Calculated properties

* PaO2F (Cmcm): r2SCAN+rVV10 cell volume per atom 14.7 Å³ per atom
* BaSrLu2O5 (P4/mmm): HSE06 cell volume per atom 16.4 Å³ per atom
* ZrCl2 (Pnma): r2SCAN+rVV10 cell volume per atom 22.4 Å³ per atom [measured: ZrCl2 (R3m): volume = 21.33 Å³/atom (diffraction)]
* LuTh2SbO4 (P4/mmm): r²SCAN cell volume per atom 17.6 Å³ per atom
* W3MoB2 (Fmm2): r²SCAN cell volume per atom 12.2 Å³ per atom
* TaSiAs (P4/nmm): GGA-PBE cell volume per atom 16.3 Å³ per atom [measured: volume = 16.03 Å³/atom (diffraction)]
* Lu3InSe6 (Pm): r2SCAN+rVV10 cell volume per atom 24.3 Å³ per atom
* α-MoCl4: r2SCAN+U+rVV10 cell volume per atom 24.7 Å³ per atom